First-principles data

Formula	Symmetry	System	experimental value	Functional	Remark	Result
ZrTiTe4	P2/m	-	-	r²SCAN+rVV10	-	calculated band gap Eg 0.00 eV
La2BiTe	R-3m	-	-	r²SCAN+rVV10	-	calculated band gap Eg 0.00 eV
PdIn6Sn2	Amm2	-	-	r²SCAN+rVV10	-	magnetic moment 0.00 μB per atom
MgZr3Zn4	I4/mmm	(116) surface	-	r2SCAN	-	work function Φ 4.04 eV
Al2Ti7O15	C2/m	double counting: fixed, bands: r2scan, kelvin: 600	-	r²SCAN+DMFT at 600 K with a fixed double counting, paramagnetic, with an assumed rate for phonons	with mostly assumed scattering	paramagnetic-state electrical resistivity at 600 K from dynamical mean-field theory 289 μΩ cm
Ca3MoO6	P21/c	-	-	r²SCANh	-	calculated direct band gap 3.85 eV; calculated band gap with SOC 3.62 eV; mass per unit volume 4.08 g cm⁻³; decomposition energy (negative if stable) 10 meV/atom
BiScS3	R3c	-	-	r²SCAN, of the electrons alone, at long wavelengths	-	birefringence Δn 0.121; index of refraction (n) 3.061
CdAl5O8	F-43m	-	-	r2SCAN	-	formation enthalpy -2.74 eV per atom
SrBe3O4	P-62c	-	-	r²SCAN with the gap of HSE06, with independent particles	-	largest principal refractive index at 1310 nm 1.71
Y7Ru2Te2	Imm2	-	-	HSE06	-	cell volume per atom 26.8 A^3/atom
Fe4Ni15Ge	P4/mmm	-	-	r²SCAN+DMFT at 600 K with a fixed double counting, paramagnetic, from the conductivity under 0.5 eV	-	effective plasma frequency ωp from the DMFT optical spectral weight below 0.5 eV 4.88 eV
Sc5O	C2/c	(10-2) surface	-	r2SCAN	-	work function Φ 3.07 eV
CaCuV2O7	P2/c	-	-	r²SCAN+U	-	modulus of rigidity 30 GPa; modulus of elasticity 80 GPa
Ag2MgSiS4	I-42m	-	-	DD-RSH-CAM with spin-orbit coupling	-	calculated band gap Eg 3.28 eV
Zn2SiO4-III	Pnma	-	-	derived from AMSET without the carriers' screening of phonons (r²SCAN's bands fitted to HSE06's, with spin-orbit coupling), and from the phonons' Boltzmann equation (r²SCAN)	-	maximum n-type thermoelectric figure of merit at 900 K (κL scaled from 300 K) 0.056
Bi3SbO7	Cmcm	-	Bi3SbO7 (P-1): band gap 2.71 eV (powder, UV-vis diffuse reflectance)	r2SCAN	-	calculated band gap Eg 2.44 eV
Mg2CdWO6	R3	-	-	AMSET (on r²SCAN's bands)	-	electron mobility (μe) in the PD 8.6 cm²/(V s); μh (photodiode) 12.8 cm²/(V s)
InGa2N3	Cmc21	-	-	TASK	-	calculated Eg,dir^TASK − Eg,fund^TASK 0.00 eV
In3AlN4	Cm	-	-	r2SCAN	-	lattice contribution to the thermal conductivity along a at 300 K (Boltzmann transport, r2SCAN functional) 53.11 W/(m K); b-axis lattice thermal conductivity at 300 K from the Boltzmann transport equation with r2SCAN 67.61 W/(m K); κL along c at 300 K (r2SCAN-BTE) 56.18 W/(m K); Λ at κ_cum/κL = 0.5 (r2SCAN phonon BTE, 300 K) 272.8 nm; direction-averaged phonon thermal conductivity of the isotopically pure crystal at 300 K from the Boltzmann transport equation with r2SCAN 59.04 W/(m K); Γ_4ph/Γ_total of heat-carrying phonons at 300 K (r2SCAN, BTE) 5.7 %
LaBiO2I2	Pmma	-	-	r²SCAN+D4	-	magnetic moment 0.00 μB per atom
chalcopyrite CdSiAs2	I-42d	-	-	Boltzmann equation in r²SCAN+rVV10	-	off-diagonal fraction κOD/κL at 300 K (BTE, r2SCAN) 1.52 %; r2SCAN Boltzmann-transport lattice thermal conductivity anisotropy (highest/lowest direction) at 300 K 1.14; lowest directional κL at 300 K (r2SCAN, phonon BTE) 6.92 W/(m K); average phonon linewidth-to-frequency ratio at 300 K from the Boltzmann transport equation with r2SCAN 1.02 %; average lattice thermal conductivity at 300 K (r2SCAN+rVV10) 7.5 W/(m K)
Ba4Rh3C5	C2/m	-	-	r²SCAN, for the best-conducting or the mean polarisation	above a zero of ε1 at 1.59 eV that is too damped to count	lowest plasmon energy for the electric field along the most conductive direction or averaged over directions 20.08 eV
AuInTe2	I-42d	(110) surface	-	r2SCAN	-	surface energy 0.21 J/m^2
Ca4ZnO5	C2/m	-	-	HSE06	-	calculated direct band gap 5.05 eV
zincblende ZnS	-	-	shear modulus 31.5 GPa (sphalerite, 298 K), Young's modulus 74.5 GPa (zinc blende)	r²SCAN+rVV10	-	modulus of rigidity 35 GPa; modulus of elasticity 93 GPa
KPb	I41/acd	-	-	r2SCAN	-	modulus of rigidity 8 GPa; modulus of elasticity 20 GPa
Cd3Se2S	Cmc21	-	-	r2SCAN	-	static dielectric constant ε0 9.6
ScTaPt6	P4/mmm	-	-	r2SCAN	-	formation enthalpy -0.95 eV per atom
Sc2ZrN3	C2/m	-	-	r2SCAN	-	r2SCAN electron-phonon resistivity at 300 K in the lowest-resistivity direction 10.97 μΩ cm; ρ_max/ρ_min over crystal directions in r2SCAN 1.03; phonon contribution to the resistivity at 77 K (Ziman formula, r2SCAN meta-GGA) 0.41 μΩ cm; temperature coefficient of the phonon-limited resistivity at 300 K 0.513 % per K; τ_Drude (300 K, r2SCAN) 13.9 fs; Drude plasma frequency calculated with r2SCAN 5.63 eV
Pt2Cu	Pnma	(203) surface	-	r2SCAN	-	surface energy 1.68 J/m^2
LaAgHg5	P4/mmm	-	-	r2SCAN	-	magnetic moment 0.00 μB per atom
K4Au6S5	P-62c	-	-	r²SCAN+rVV10	-	modulus of rigidity 9 GPa; modulus of elasticity 25 GPa